Calculations on ordered Hf$_{0.5}$Zr$_{0.5}$Cu (space group P4mm, tetragonal) (lattice parameters set to HfZrAg$_{2}$ values) with DFT (LDA) yield an average DOS within approximately ±0.2 eV of the Fermi level of 0.615 states/eV per atom and an average v$_{F}$ of 4.351 10⁵ m/s. With mBEEF, we obtain for ordered K$_{0.25}$Na$_{0.25}$Li$_{0.5}$BeSb (space group C2/m, monoclinic) (remark: doubtful: it includes the strain energy of another functional's geometry) an enthalpy of formation of -0.27 eV/atom. Calculations on ordered Mg$_{0.5}$Zn$_{0.5}$Te (space group I$\bar{4}$2d, tetragonal) with DFT-r2SCAN yield an average volume per atom of 31.1 A^3/atom. Calculations on GaBrI$_{2}$ (space group P$\bar{1}$, triclinic) (under 2 GPa) with SevenNet-0+D3(BJ) (machine-learned potential) yield an average volume per atom of 33.1 A^3/atom. Calculations on ordered SrS$_{0.5}$Se$_{0.5}$ (space group P4/mmm, tetragonal) with DFT-r2SCAN yield a static k value of 10.9. Calculations on NaPbCl$_{3}$ (space group Pm, monoclinic) with mBJ (remark: doubtful) yield an orientationally averaged effective hole mass (harmonic average) of 2.063 m₀. Calculations on KAg$_{2}$Cl$_{3}$ (space group Immm, orthorhombic) with DFT-PBEsol yield an average volume per atom of 24.7 A^3/atom. With MS2, we obtain for BeCd3Te3Se (space group R3m) (remark: doubtful: it includes the strain energy of another functional's geometry) an alloy formation enthalpy from the P$\bar{4}$3m parent compounds BeCd$_{3}$Se$_{4}$ and BeCd$_{3}$Te$_{4}$ of 11.93 meV/atom. Experimentally, unstrained GaN (F-43m) has a highest zone-centre phonon of 552 cm⁻¹. With DFT-r2SCAN, we obtain for gallium(III) nitride (GaN) (space group R3m, rhombohedral) (-1.6% (0001) biaxial strain) (remark: without LO-TO splitting) a top zone-centre optical mode of 738 cm-1. Calculations on PdSi$_{2}$ (space group Fm$\bar{3}$m, cubic) (lattice parameters set to NiSi$_{2}$ values) with DFT-r2SCAN yield an average distance from each atom to its closest neighbor of 2.331 Å and a mean Pd-site bond distance (CN = 8) of 2.331 Å. With DFT-HSE06, we obtain for LaRu$_{2}$In$_{2}$C (space group P4/mmm, tetragonal) a lowest q = 0 optical phonon frequency ν$_{opt}$ (minus sign if imaginary) of 65.37 cm-1. When CdF2 (Fm-3m) is measured, the highest zone-centre phonon is 315 cm⁻¹ (300 K, Raman scattering). With PET-OMAD-S (machine-learned potential), we obtain for cubic cadmium(II) fluoride (remark: without LO-TO splitting) a top zone-centre optical mode of 301 cm-1.